DFT results

Calculations on NbZrTiO₆ [P3m1] with LDA yield a N(E) within ~0.2 eV of EF of 0.525 states/eV per atom, a spin polarization near the Fermi level of 73.17 % and a highest spin moment of any atom of 0.343 Bohr magnetons.

When ScAuSn (F-43m) is measured, the volume is 22.04 Å³/atom (diffraction). With PBE, we obtain for MgAgAs-type ScAuSn an atomic volume of 23 A^3/atom.

Calculations on Hf3Ge3N8 [R-3m] with PET-OMAD-S (machine-learned potential) yield a stiffness matrix element C44 of 101.2 GPa, an isotropic Poisson ratio (VRH) of 0.260, a longitudinal sound speed in the polycrystalline material of 6.554 km/s, an isotropic aggregate VS of 3.732 km/s and a Debye temperature from elastic wave velocities of 545.6 K.

Calculations on Sr2HfSnO6 [Fm-3m] (at 4.5 GPa) with optB88-vdW yield a reciprocal of the direction-averaged inverse hole effective mass of 1.191 m0.

With PBEsol, we obtain for Al₂Cu [C2/m] (+0.5% equibiaxial strain in (001)) a N(E) within ~0.2 eV of EF of 0.275 states/eV per atom.

Calculations on ZrTiTaN₃ [P3m1] with PBEsol yield an atomic volume of 11 A^3/atom.

With PET-MAD-S 1.6 (machine-learned potential), we obtain for Ge₂SnN₄ [P2₁/m] a lowest optical phonon frequency at Γ (imaginary shown as negative) of 78.77 1/cm.

With LDA, we obtain for Li₄Fe₃NiO₈ [R3̄m] an atomic volume of 8 A^3/atom.

As measured, BiFeO3 (perovskite) has a saturation moment per atom of 0.01 μB (in a saturating field, 5 K, weak ferromagnetism of canted antiferromagnet, epitaxial film, SQUID magnetometry). With rev-vdW-DF2, we obtain for tetragonal bismuth iron oxide (P = 1 GPa) a magnetic moment per atom of 0.0 μB/atom.

In the lab, AlTaO4 (alumotantite, Pbcn) shows a density of 7.47 g/cm³. Calculations on AlTaO4 [I-4m2] with PBE yield a theoretical density of 6.394 g/cm3, a mean nearest-neighbor separation of 1.951 Å, a lattice parameter a of 3.838 Å, a unit-cell parameter c of 9.586 Å and a mean distance d_avg of the 6 nearest atoms from the Al site of 1.952 Å.

Calculations on a 2D form of GaSbTe₃ with PBE+rVV10L yield a computed band-gap energy of 0.1 eV.

With PBEsol, we obtain for ScInAl₂As₄ [P4/mmm] an atomic volume of 20 A^3/atom.

Calculations on SnGe2SiO8 [Pmm2] with rigid-ion Morse (force field) yield a frequency of the highest optical mode at Γ in the computed cell of 1000 1/cm and a configurational energy (Imm2 ordering taken as zero) of 2.727 meV per atom.

With LDA, we obtain for ZrMoN₂ [P6̄m2] (+1% equibiaxial strain in (0001)) a computed band-gap energy of 0.0 eV.

Calculations on HfTaC₂ [R3̄m] with SevenNet-0 (machine-learned potential) yield an atomic volume of 12 A^3/atom.

With HSE06, we obtain for Pb₂FeH₆ [Fm3̄m] a computed minimum direct band gap of 2.409 eV.

With PBEsol, we obtain for Hf₃Ag [Pm3̄m] a N(E) within ~0.2 eV of EF of 1.408 states/eV per atom.

Calculations on TaNb₅As₂P₄ [Imm2] with SevenNet-l3i5 (machine-learned potential) yield a lowest optical phonon frequency at Γ (imaginary shown as negative) of 57.48 1/cm.

With rev-vdW-DF2, we obtain for BiCoO₂S [Pmm2] (remark: not the ground state) a formation enthalpy of -0.7 eV atom⁻¹.

With LDA, we obtain for SrHF (strontium hydride fluoride) [F4̄3m] a formation enthalpy of -2.4 eV atom⁻¹.

With PBEsol+U, we obtain for ScBi₂FeO₆ [R3] (uniaxially strained by +1.2% along [0001]) a magnetic moment per atom of 0.5 μB/atom.

Calculations on Pb₄SSe₃ [Pm] (P = 6 GPa) with rev-vdW-DF2 yield a computed minimum direct band gap of 0.605 eV.

Calculations on a sheet of Ge2Bi3SbTe8 (-1.5% biaxial strain in its plane) with PBEsol yield an E_strain of 3.696 meV per atom and a mean in-plane 2D stress (positive = tensile) of -1.706 N/m.

Calculations on Ag₃Sn [I4/mmm] with r²SCAN (remark: doubtful) yield a N(E) within ~0.2 eV of EF of 0.239 states/eV per atom and an average Fermi velocity of 9.971 10⁵ m/s.

With PET-OMat-S (machine-learned potential), we obtain for γ-iron(II) orthosilicate [Fd3̄m] (+1.5% equibiaxial strain in (001)) an E_strain of 2.128 meV per atom and an average in-plane stress (tensile positive) of 2.018 GPa.

Calculations on ZnPtF6 [R-3] with PBE yield a shear modulus (VRH average) of 22.96 GPa, a Young's modulus (Voigt–Reuss–Hill average) of 55.88 GPa, a stiffness matrix element C11 of 54.56 GPa, a stiffness matrix element C12 of 5.15 GPa and a stiffness matrix element C13 of 31.72 GPa.

Calculations on MgZn3S3Te [P3m1] (+1.5% uniaxial strain along [11-20]) with PBEsol yield a computed band-gap energy of 0.3 eV.

Calculations on h-boron nitride [P6₃/mmc] (uniaxially strained by +1.6% along [11̄00]) with rev-vdW-DF2 (remark: doubtful) yield a reciprocal of the direction-averaged inverse hole effective mass of 0.969 m0.

With PBE, we obtain for ScYAl₂O₆ [P3̄m1] a computed minimum direct band gap of 4.122 eV.

Calculations on Bi₅Sb₃Se₁₂ [Pm] (shear strain of +3.6% between the [100] and [010] directions) with r2SCAN+rVV10 yield a conduction-band effective mass of 0.35 m0.

Calculations on LaSb₂FeO₆ [R3] with PET-OMat-S (machine-learned potential) (remark: doubtful: it relaxed to a cell whose proportions differ from the given one's by over 8%) yield an atomic volume of 18 A^3/atom.

With PBEsol, we obtain for CsScI₄ [Cmmm] (remark: doubtful) a reciprocal of the direction-averaged inverse hole effective mass of 0.777 m0.